Simulation summary

| Formula | Symmetry | Theory | Enthalpy of formation [eV/atom] | lab value |
|---|---|---|---|---|
| Ti3Sn8 | Pmmm | r2SCAN meta-GGA | -0.18 | - |
| zircon-type LuPO4 | I41/amd | r2SCAN meta-GGA | -3.26 | formation enthalpy = -1956 kJ/mol (powder, 298.15 K, oxide-melt solution calorimetry) |
| monoclinic Rh3O4F | Cm, No. 8 | r2SCAN meta-GGA | -0.86 | - |
| trigonal Nb33B6N14 | P321, No. 150 | r2SCAN meta-GGA | -0.97 | - |
| FeSi3 | Pbam | r2SCAN meta-GGA | -0.13 | - |
| monoclinic MgAg4Bi2 | C2/m, No. 12 | r2SCAN+rVV10 | -0.04 | - |
| tetragonal Ti5NiSb2 | I4/mcm, No. 140 | GGA-PBEsol | -0.51 | - |
| monoclinic Li2Mn(CO3)2(O2) | C2/c, No. 15 | r2SCAN+U | -1.57 | - |